Computed values

## AuGaAl in F-43m
PET-OMat-S (machine-learned potential) results
G_VRH: 13.87 GPa
E_VRH: 39.44 GPa
second-order elastic constant C11: 93.40 GPa
second-order elastic constant C12: 79.26 GPa
second-order elastic constant C44: 21.73 GPa
isotropic Poisson ratio (VRH): 0.422

## ScTi₃N₄ in Cmmm
PET-OMat-S (machine-learned potential) results
G_VRH: 164.4 GPa
E_VRH: 404.6 GPa

## Ge3Si3N8 in C2
MACE-MPA-0 (machine-learned potential) results
G_VRH: 116.8 GPa
E_VRH: 295.6 GPa

## SiGe4C7 in Cm
PET-MAD-S 1.6 (machine-learned potential) results
G_VRH: 60.58 GPa
E_VRH: 155.8 GPa
highest Gamma-point phonon wavenumber of the calculated cell: 1586 cm-1
isotropic Poisson ratio (VRH): 0.286
longitudinal acoustic velocity (polycrystalline average): 6.615 km s⁻¹
transverse elastic wave velocity in the polycrystal: 3.621 km s⁻¹

## Zr₂SnGeO₈ in I4̄2m
MACE-MPA-0 (machine-learned potential) results
G_VRH: 66.65 GPa
E_VRH: 180.4 GPa
second-order elastic constant C11: 366.3 GPa
second-order elastic constant C12: 153.0 GPa
second-order elastic constant C13: 126.8 GPa
second-order elastic constant C33: 311.5 GPa

## fcc cobalt
PET-OMat-S (machine-learned potential) results
G_VRH: 97.31 GPa
E_VRH: 244.9 GPa
second-order elastic constant C11: 240.7 GPa
second-order elastic constant C12: 132.7 GPa
second-order elastic constant C44: 144.3 GPa
isotropic Poisson ratio (VRH): 0.258
lab value: Young's modulus 199.7 GPa (β (fcc), 298 K), C11 225 GPa (298 K), C12 160 GPa (298 K), C44 92 GPa (298 K), Poisson's ratio 0.337 (β (fcc), 298 K); Co (P63/mmc): shear modulus 75 GPa

## In₆Te₃Se₂S in Cm
PET-OMat-S+D3(BJ) (machine-learned potential) results
G_VRH: 12.23 GPa
E_VRH: 31.79 GPa
isotropic Poisson ratio (VRH): 0.300

## CrTiHfN₃ in I4mm
PET-OMat-S (machine-learned potential) results
G_VRH: 128.6 GPa
E_VRH: 327.3 GPa
second-order elastic constant C11: 433.6 GPa
second-order elastic constant C12: 163.2 GPa
second-order elastic constant C13: 127.5 GPa
second-order elastic constant C33: 458.5 GPa

## BaSrZrTiO₆ in Pmm2
rigid-ion Morse (force field) results
remark: doubtful
G_VRH: 95.26 GPa
E_VRH: 241.2 GPa
highest Gamma-point phonon wavenumber of the calculated cell: 901.2 cm-1
isotropic Poisson ratio (VRH): 0.266
longitudinal acoustic velocity (polycrystalline average): 7.267 km s⁻¹
transverse elastic wave velocity in the polycrystal: 4.101 km s⁻¹

## Ru₂TaNbO₈ in Immm
MACE-MPA-0 (machine-learned potential) results
G_VRH: 60.87 GPa
E_VRH: 165.9 GPa
highest Gamma-point phonon wavenumber of the calculated cell: 632.2 cm-1
ΔH_mix relative to RuNbO₄ (Cmmm) and RuTaO₄ (Cmmm): -0.729 meV/atom

## Hf₃ZrN₄ in Pm3̄m
PET-OMat-S (machine-learned potential) results
G_VRH: 133.8 GPa
E_VRH: 340.9 GPa
highest Gamma-point phonon wavenumber of the calculated cell: 496.7 cm-1
ΔH_mix relative to HfN (Fm3̄m) and ZrN (Fm3̄m): 1.206 meV/atom
isotropic Poisson ratio (VRH): 0.274
longitudinal acoustic velocity (polycrystalline average): 5.976 km s⁻¹

## cesium nickel chloride in P6₃/mmc
DFT-PBE results
G_VRH: 6.60 GPa
E_VRH: 17.23 GPa
second-order elastic constant C11: 23.84 GPa
second-order elastic constant C12: 8.70 GPa
second-order elastic constant C13: 5.91 GPa
second-order elastic constant C33: 48.58 GPa
lab value: C11 35.8 GPa (295 K, ultrasonic phase comparison), C13 10 GPa (295 K, ultrasonic phase comparison), C33 62.5 GPa (295 K, ultrasonic phase comparison)

## Sn3GeSe4 in R3m
PET-OMat-S (machine-learned potential) results
G_VRH: 16.65 GPa
E_VRH: 43.16 GPa
second-order elastic constant C11: 62.09 GPa
second-order elastic constant C12: 18.94 GPa
second-order elastic constant C13: 29.43 GPa
second-order elastic constant C33: 40.63 GPa

## Na₂Bi₂S₃Te in Cm
PET-MAD-S 1.6 (machine-learned potential) results
G_VRH: 21.99 GPa
E_VRH: 54.51 GPa
isotropic Poisson ratio (VRH): 0.240
longitudinal acoustic velocity (polycrystalline average): 3.427 km s⁻¹
transverse elastic wave velocity in the polycrystal: 2.005 km s⁻¹
Debye temperature from elastic constants: 223.2 K

## Ti2TaCo9 in P4/mmm
PET-OMat-S (machine-learned potential) results
G_VRH: 96.65 GPa
E_VRH: 248.8 GPa
second-order elastic constant C11: 262.9 GPa
second-order elastic constant C12: 160.8 GPa
second-order elastic constant C13: 160.6 GPa
second-order elastic constant C33: 260.6 GPa

## MgZnSSe in P3m1
r²SCAN+D3(BJ)-ATM results
G_VRH: 23.21 GPa
E_VRH: 62.12 GPa
second-order elastic constant C11: 99.26 GPa
second-order elastic constant C12: 51.41 GPa
second-order elastic constant C13: 41.66 GPa
second-order elastic constant C33: 106.6 GPa

## Ti2Pt2AlAs in Pmn21
PET-OMAD-S (machine-learned potential) results
G_VRH: 62.42 GPa
E_VRH: 166.4 GPa

## SrEuSiGe₃ in Imm2
PET-OMat-S (machine-learned potential) results
G_VRH: 22.28 GPa
E_VRH: 57.83 GPa
highest Gamma-point phonon wavenumber of the calculated cell: 355.7 cm-1
ΔH_mix relative to SrEuGe₄ (I4̄m2) and SrEuSi₄ (I4̄m2): 9.286 meV/atom
isotropic Poisson ratio (VRH): 0.298
longitudinal acoustic velocity (polycrystalline average): 3.738 km s⁻¹

## tetragonal STO
rigid-ion Morse (force field) results
remark: doubtful
G_VRH: 96.28 GPa
E_VRH: 242.7 GPa
second-order elastic constant C11: 316.3 GPa
second-order elastic constant C12: 64.47 GPa
second-order elastic constant C13: 125.9 GPa
second-order elastic constant C33: 255.3 GPa
lab value: SrTiO3 (Pm-3m): shear modulus 115 GPa, Young's modulus 267 GPa

## silicon
AM05 results
G_VRH: 62.23 GPa
E_VRH: 152.6 GPa
second-order elastic constant C11: 156.6 GPa
second-order elastic constant C12: 61.06 GPa
second-order elastic constant C44: 74.30 GPa
isotropic Poisson ratio (VRH): 0.226
lab value: shear modulus 66.5 GPa, Young's modulus 163 GPa, C11 166 GPa (single crystal, 300 K), C12 63.9 GPa (diamond, 300 K), C44 79.6 GPa (diamond, single crystal, pure), Poisson's ratio 0.27 (single crystal, in (100) plane)

## Cd₂TeSe in P4̄m2
DFT-PBEsol results
G_VRH: 14.70 GPa
E_VRH: 39.88 GPa
isotropic Poisson ratio (VRH): 0.356
longitudinal acoustic velocity (polycrystalline average): 3.388 km s⁻¹
transverse elastic wave velocity in the polycrystal: 1.600 km s⁻¹
Debye temperature from elastic constants: 170.3 K

## Zr3WO8 in P-4m2
PET-OMat-S (machine-learned potential) results
G_VRH: 94.32 GPa
E_VRH: 241.7 GPa
second-order elastic constant C11: 371.9 GPa
second-order elastic constant C12: 207.5 GPa
second-order elastic constant C13: 62.66 GPa
second-order elastic constant C33: 299.5 GPa

## Ru₃Co₂NiAl₆ in P3̄m1
SevenNet-0 (machine-learned potential) results
G_VRH: 52.32 GPa
E_VRH: 144.2 GPa
second-order elastic constant C11: 279.0 GPa
second-order elastic constant C12: 160.8 GPa
second-order elastic constant C13: 146.4 GPa
second-order elastic constant C33: 307.9 GPa

## Sn3Si2GeC6 in Cm
PET-OMAD-S (machine-learned potential) results
G_VRH: 103.2 GPa
E_VRH: 254.1 GPa
highest Gamma-point phonon wavenumber of the calculated cell: 772.5 cm-1
ΔH_mix relative to SnSiC₂ (R3m) and SnGeC₂ (R3m): -1.828 meV/atom